Computed values

BaSrCu2O4 (P4/mmm) was studied in r²SCAN+U, where its magnetic moment equals 0.00 μB per atom. Within r2SCAN, Gd3NiPdAgIn3 (P-6) is found to have an electrons per atom (filled shells, In 5p) of 2.3 and a band centre from the Fermi level (filled shells, In 5p) of -2.39 eV. Within r2SCAN, the Pd-Pt-Be compound PdPt2Be3 (P-3m1) is found to have a mean Bader charge (Pd) of -1.03 e, a mean Bader charge (Pt) of -1.90 e and a mean Bader charge (Be) of 1.61 e. Within r2SCAN, the strontium chromium nitride Sr3CrN3 (Cmcm) is found to have an energy above hull of 65 meV/atom, a cohesive energy of 4.24 eV/atom and a density of 4.65 g/cm³. the cerium yttrium indium telluride CeY2In3Te6 (C2/m) was studied in r²SCAN+rVV10, where its electron mass (along a) equals 5.2 m_e, its electron mass (along b) equals 6.6 m_e and its electron mass (normal to the ab plane) equals 11 m_e. Within r2SCAN, CsTlSiF6 (P312) is found to have a hole mass (in the ab plane) of 4.2 m_e and a hole mass (along c) of 21 m_e. Within r2SCAN, the magnesium gallium chromium sulfide Mg2Ga3CrS8 (R-3m) is found to have a Neel temperature of 9.0 K, a mean field temperature of 15 K, a Curie Weiss temperature of -25 K, a magnon bandwidth of 3.4 meV, a fastest magnon speed of 3.1 km/s and a slowest magnon speed of 0.81 km/s. AuPClF3 (Pnma) was studied in r²SCAN+rVV10, where its elastic constant (C44) equals 7.7 GPa, its elastic constant (C55) equals 6.9 GPa and its elastic constant (C66) equals 9.6 GPa. Within r2SCAN, La3(TeO6)(BO3) (P63) is found to have a formation energy of -2.97 eV per atom. Measurements on Ni3Sn (Fm-3m) find a volume of 13.37 Å³/atom (diffraction). Within r2SCAN, high-temperature cubic Ni3Sn is found to have a volume of 12.6 Å³ per atom. Within r²SCAN+U+rVV10 shifted to the HSE06 gap, the manganese indium chloride MnInCl3 (C2/m) is found to have a refractive index at 589 nm (perpendicular to the ab plane) of 2.00, a refractive index at 589 nm (along a) of 2.02 and a refractive index at 589 nm (along b) of 2.14. lithium nickel borate (P-1) was studied in r²SCAN+U, where its nearest neighbours (B–O) equals 1.37 Å, its nearest neighbours (Li–O) equals 1.86 Å and its nearest neighbours (Ni–O) equals 2.00 Å.